* orthorhombic MnCo$_3$B$_2$ (110) (space group Fmm2, no. 42), 7.2 Å thick layer: PBEsol γ$_{surf}$ 3.02 J m-2
* YH2Cl (space group P6/mmm), (11-20) surface, 3.8 Å film: PBEsol IP 5.90 eV
* WC-type RuB, tungsten substituting for ruthenium ($\mathrm{W_{Ru}}$), 1-in-18 replacement: r2SCAN substitution energy 1.11 eV
* cubic ordered BaZr$_{0.5}$Ti$_{0.5}$O$_3$ (space group Fm$\bar{3}$m, no. 225), vanadium substituting for titanium, 1-in-4 replacement: r²SCAN+D3(BJ)-ATM (remark: doubtful: the run may have ended in a false, metastable or unconverged electronic or spin state) theoretical largest gap near E$_F$ 1.810 eV, theoretical ε(lowest unoccupied) − ε(highest occupied) 0.000 eV [lab value: undoped BaZr0.5Ti0.5O3 (alloy, Pm-3m): band gap = 3.3 eV (diffuse reflectance)]
* orthorhombic AuHS (space group Aem2, no. 39): optB88-vdW theoretical bandgap 2.09 eV
* TiTa (space group P4/nmm), (100) surface, 11.4 Å film: LDA workfunction 3.84 eV
* tetragonal Ca$_4$Zn$_3$In (100) (space group I4/mmm, no. 139), 10.4 Å thick layer: PBEsol (remark: doubtful) density of states within about 0.2 eV of the Fermi energy 0.610 states/eV per atom
* hexagonal Sr$_2$Pt$_3$Zn$_6$ (space group P$\bar{6}$2m, no. 189): HSE06 theoretical bandgap 0.00 eV